{"formula": "tetragonal TaRuCo2", "sg": "P4/mmm, no. 123", "case": "+3.6% shear, axes [110] and [001]", "xc": "PBE", "density of states within about 0.2 eV of the Fermi energy [states/eV per atom]": 1.072, "average Fermi velocity [10⁵ m/s]": 3.127, "strain energy [meV atom⁻¹]": 8.939, "tangential stress [GPa]": 6.159}
{"formula": "rhombohedral Li5Sb", "sg": "R32, no. 155", "case": "(0001) in-plane biaxial strain of +1.6%", "xc": "PBE", "lattice strain perpendicular to the (0001) planes [%]": -0.507}
{"formula": "In2SeS", "case": "sheet, +2.4% biaxial strain in its plane", "xc": "PBEsol", "remark": "doubtful", "CBM depth below vacuum [eV]": 4.79}
{"formula": "orthorhombic HgSnMgO3", "sg": "Pmm2, no. 25", "case": "pressurized to 12 GPa", "xc": "HSEsol", "theoretical energy band gap [eV]": 0.00}
{"formula": "cubic BTO", "sg": "Pm-3m, no. 221", "experiment": "volume = 13.14 Å³/atom (298 K, diffraction)", "xc": "MACE-MPA-0 (machine-learned potential)", "average volume per atom [Å³/atom]": 13.1}
{"formula": "monoclinic Pb3Cd2Se5", "sg": "C2/m, no. 12", "case": "(001) in-plane biaxial strain of +1%", "xc": "HSE06@PBE", "theoretical energy band gap [eV]": 0.91}
{"formula": "monoclinic Pb4S2SeTe", "sg": "Pm, no. 6", "case": "(100) in-plane biaxial strain of +2.25%", "xc": "LDA", "average volume per atom [Å³/atom]": 28.1}
{"formula": "La2CoSnO6", "sg": "P4/mmm", "case": "at 9 GPa", "xc": "vdW-DF-C09", "remark": "doubtful", "magnetic moment [μB per atom]": 0.05}
{"formula": "orthorhombic ordered Si0.5Ge0.5", "sg": "Ama2, no. 40", "case": "+3% shear, axes [001] and [010]", "experiment": "Si0.5Ge0.5 (diamond-type random alloy, Fd-3m): highest zone-centre phonon = 490 cm⁻¹ (film, 300 K, Raman scattering)", "xc": "LDA", "remark": "without LO-TO splitting", "highest-frequency Γ mode without LO–TO splitting [1/cm]": 485}
{"formula": "cubic PZO", "sg": "Pm-3m, no. 221", "case": "input space group Pmmm, No. 47", "xc": "PBEsol", "E_form [eV atom⁻¹]": -2.49}
{"formula": "hexagonal Co6TaGeSi", "sg": "P-6, no. 174", "case": "(0001)-layered antiferromagnetic order", "xc": "PBEsol", "D_calc [g/cm^3]": 10.28, "nearest-neighbor distance averaged over all atoms [angstrom]": 2.379}
{"formula": "monoclinic TaPV2O10", "sg": "Pm, no. 6", "xc": "LDA+U", "theoretical minimum vertical band gap [eV]": 1.620}
{"formula": "orthorhombic GdWB4", "sg": "Pbam, no. 55", "xc": "PBE+U", "E_form [eV atom⁻¹]": -0.55}
{"formula": "monoclinic Hf2TaNbC4", "sg": "C2/m, no. 12", "case": "+3% equibiaxial strain in (001), other strain components zero", "xc": "r2SCAN", "nearest-neighbor distance averaged over all atoms [angstrom]": 2.273, "minimum first-shell distance around Ta [angstrom]": 2.255, "distance from tantalum to the furthest atom in its first coordination sphere [angstrom]": 2.302}
{"formula": "hexagonal Mg4InCrO7", "sg": "P63/mmc, no. 194", "xc": "PBE+U", "average volume per atom [Å³/atom]": 12.2}
{"formula": "thallium gallium sulfide", "case": "ultrathin sheet, fixed TlGaSe2 cell", "xc": "PBEsol+D3(BJ)", "remark": "doubtful", "CBM depth below vacuum [eV]": 5.15}